Calculated properties

r2SCAN predicts that NbMnGe (space group P-62m) has an atomic volume of 15.4 Å³ per atom. When NbMnGe (P-62m) is measured, the volume is 14.94 Å³/atom (diffraction). r2SCAN gives cesium lithium molybdate (space group I-4) an atomic volume of 21.7 Å³ per atom. PBE gives Ga2AlS3Cl3 (space group Pc) an atomic volume of 28.9 Å³ per atom. r2SCAN predicts that Rb2AgNbS4 (space group Fddd) has an atomic volume of 30.2 Å³ per atom. Experiment gives it a volume of 29.60 Å³/atom (diffraction). r²SCAN+rVV10 predicts that Mg2GeO4 (space group Fd-3m) has an atomic volume of 9.9 Å³ per atom. In experiments on Mg2GeO4 (Fd-3m), the volume is 10.01 Å³/atom (diffraction). r²SCAN+U predicts that Ni2CrF6 (space group P42/mnm) has an atomic volume of 11.6 Å³ per atom. r2SCAN predicts that Na2HgS2 (space group C2/m) has an atomic volume of 25.2 Å³ per atom. PBE predicts that LiCaAuGe (space group F-43m) has an atomic volume of 19.1 Å³ per atom. r²SCAN+rVV10 predicts that KCrTe2 (space group P-3m1) has an atomic volume of 29.1 Å³ per atom. r2SCAN predicts that Rb2HfBi2 (space group Ibam) has an atomic volume of 45.1 Å³ per atom. rev-vdW-DF2 predicts that PtBr2 (space group C2/m) has an atomic volume of 27.5 Å³ per atom. r²SCAN+rVV10 gives Cs7Rb2Te10 (space group P2/m) an atomic volume of 44.0 Å³ per atom. PBEsol predicts that Li2Fe4S7 (space group P1) has an atomic volume of 18.4 Å³ per atom. r²SCAN+U predicts that Mn2V3O8 (space group C2/m) has an atomic volume of 11.0 Å³ per atom. PBE predicts that D019 V3Sn has an atomic volume of 15.6 Å³ per atom. In the lab, V3Sn (P63/mmc) shows a volume of 15.99 Å³/atom (diffraction). PBE predicts that YB2C2 (space group I4/mcm) has an atomic volume of 10.3 Å³ per atom. PBE predicts that Re3S2I3Br2 (space group P-1) has an atomic volume of 37.4 Å³ per atom. r2SCAN gives Mn6PtGa (space group P4/mmm) an atomic volume of 14.4 Å³ per atom. PBEsol gives LaPt3Be2 (space group P6/mmm) an atomic volume of 15.3 Å³ per atom. r2SCAN gives Sr2Fe3O6Te (space group I4/mmm) an atomic volume of 19.7 Å³ per atom. vdW-DF-cx predicts that LuAgTe2 (space group P3m1) has an atomic volume of 29.9 Å³ per atom. r2SCAN gives BaThSe3 (space group Pnma) an atomic volume of 30.9 Å³ per atom. r²SCAN+rVV10 predicts that NaOH·2H2O (space group P-1) has an atomic volume of 8.3 Å³ per atom. PBE gives Ta2MoReSe2 (space group P4mm) an atomic volume of 19.1 Å³ per atom.